Calculated properties

* CuGaSiO4 (Cc), (001)-plane biaxial strain: +1%: DFT-PBE m_e* 1.44 m0
* Sn3SeTe2 (P-3m1), +2.4% equibiaxial strain in (0001), other strain components zero: PET-OMAD-S (machine-learned potential) frequency of the lowest Γ-point optical mode (negative values denote imaginary frequencies) -41.49 cm⁻¹
* Ba2HgIn2O6 (R-3m): PBE+D3 ΔE_f -1.43 eV per atom
* Sr2TiMoO6 (I4/m), -4.5% uniaxial strain along [100]: CHGNet 0.3.0 (machine-learned potential) energy difference ΔE with respect to the unstrained lattice 9.471 meV per atom, applied uniaxial stress (σ > 0 for tension) -5.772 GPa
* Mg2AsI (R3m): PET-OMAD-S (machine-learned potential) (remark: without LO-TO splitting) top zone-centre optical mode 341 cm⁻¹
* ZnHgTe2 (P3m1): Stillinger-Weber (force field) V/N 30.9 Å³ per atom
* Ca5Si3 (I4/mcm): DFT-PBE ΔE_f -0.49 eV per atom [experimental value: formation enthalpy -442.4 kJ/mol, or -0.5731 eV/atom (powder, 298 K, Knudsen effusion mass spectrometry and microbalance)]
* B2 PtAl: AM05 computed energy gap 0.00 eV [experimental value: PtAl (P213): band gap 0 eV (a metal, no gap)]
* niobium metal: DFT-PBE bulk modulus B_0 171 GPa [experimental value: bulk modulus 170.3 GPa (bcc)]
* PbZnH4 (P4/mmm): DFT-PBEsol density of states within about 0.2 eV of the Fermi energy 0.159 states/eV per atom
* ZrNiSi2 (Pmn2_1), (001)-plane biaxial strain: +1%: MACE-MPA-0 (machine-learned potential) V/N 14.4 Å³ per atom
* In2CO (R-3m): DFT-PBEsol V/N 13.4 Å³ per atom
* manganese(II) telluride (P6_3/mmc), +2% axial strain along [11-20] at fixed cross-section: DFT-PBEsol (remark: not the ground state) total magnetic moment per atom 1.89 Bohr magnetons per atom
* PbNi2O3 (Cmmm), external pressure of 4 GPa: SevenNet-0 (machine-learned potential) (remark: doubtful: it relaxed to a cell whose proportions differ from the given one's by over 8%) V/N 13.7 Å³ per atom
* HfCrC2 (P4/mmm): DFT-PBEsol (remark: not the ground state) density of states within about 0.2 eV of the Fermi energy 0.568 states/eV per atom, mean carrier speed at the Fermi energy 3.098 10⁵ m/s, spin polarization near the Fermi level 50.91 %, G_VRH 166.1 GPa, VRH Young's modulus 407.1 GPa, elastic constant C11 475.2 GPa
* V2STe2 (P3m1), (0001)-plane biaxial strain: -3.6%: DFT-HSE06 total magnetic moment per atom 0.00 Bohr magnetons per atom
* NbMnFe4 (P-6m2): PET-OMat-S (machine-learned potential) bulk modulus B_0 106 GPa
* V2W3C2N3 (Pm): SevenNet-l3i5 (machine-learned potential) (remark: without LO-TO splitting) top zone-centre optical mode 716 cm⁻¹
* SnSeTe (P3m1), -2.25% axial strain along [1-100] at fixed cross-section: PBE+D3(BJ) density of states within about 0.2 eV of the Fermi energy 0.495 states/eV per atom, mean carrier speed at the Fermi energy 7.021 10⁵ m/s, energy difference ΔE with respect to the unstrained lattice 3.745 meV per atom, applied uniaxial stress (σ > 0 for tension) -1.987 GPa
* ordered Cd0.75Hg0.25S (P3m1), -1% strain applied along the [11-20] axis: DFT-r2SCAN harmonic mean of the directional hole effective masses 0.313 m0, energy difference ΔE with respect to the unstrained lattice 0.441 meV per atom, applied uniaxial stress (σ > 0 for tension) -0.467 GPa
* Au2Cu2In3Sn (Pmm2), (001)-plane biaxial strain: +1%: DFT-r2SCAN density of states within about 0.2 eV of the Fermi energy 0.317 states/eV per atom, energy difference ΔE with respect to the unstrained lattice 1.212 meV per atom, ⟨σ_∥⟩ (tension positive) 1.008 GPa
* BaSrZrNbO6 (F-43m), (110)-plane biaxial strain: -0.8%: DFT-PBEsol density 6.155 g cm⁻³, average nearest-neighbor distance 2.184 Å, distance from strontium to the closest atom in its first coordination shell 2.872 Å, longest Sr bond length in the first coordination shell 2.916 Å, perpendicular strain ε_⊥ along the (110) normal 0.647 %
* cuprous chromite (C2/m), +0.8% strain applied along the [001] axis: LDA+U maximum spin magnetic moment on a single atom 2.840 Bohr magnetons [experimental value: CuCrO2 (R-3m): ordered moment 2.8 μB (for Cr, give or take 0.2, the largest moment of an elliptical helix, at 5 K, by neutron diffraction, on a single crystal)]
* ordered ZnS0.5Se0.5 (P-4m2): DFT-r2SCAN density 4.762 g cm⁻³, average nearest-neighbor distance 2.373 Å, lattice parameter along the a axis 3.905 Å, lattice constant c 5.530 Å, mean distance between the zinc site and the 4 closest atoms 2.393 Å
* ordered Mg0.5Zn0.5Se (P3m1), (0001)-plane biaxial strain: +0.8%: PET-MAD-S 1.6 (machine-learned potential) frequency of the lowest Γ-point optical mode (negative values denote imaginary frequencies) 57.20 cm⁻¹
* PtAgCuAl (Pmmm): DFT-PBEsol longest Ag bond length in the first coordination shell 2.815 Å
* Ba2AgSb (Fm-3m), -0.5% biaxial strain in the (110) plane: DFT-PBE V/N 36.1 Å³ per atom
* yttrium niobate (Cmmm), external pressure of 6 GPa: DFT-PBE V/N 13.0 Å³ per atom [experimental value: YNbO4 (C2/c) at ambient pressure: volume 12.22 Å³/atom (diffraction)]
* BaZnOSe (Pm), (001)-plane biaxial strain: +3%: PW91 harmonic mean of the directional hole effective masses 0.747 m0
* Sn2SSe (P4/mmm), on the lattice of Cd2SSe: DFT-PBE (remark: without LO-TO splitting) top zone-centre optical mode 146 cm⁻¹
* HfPt2Se6 (P-3m1): DFT-PBEsol density of states within about 0.2 eV of the Fermi energy 0.138 states/eV per atom
* ordered Ba0.5Sr0.5VO3 (Fm-3m): DFT-PBE density of states within about 0.2 eV of the Fermi energy 0.330 states/eV per atom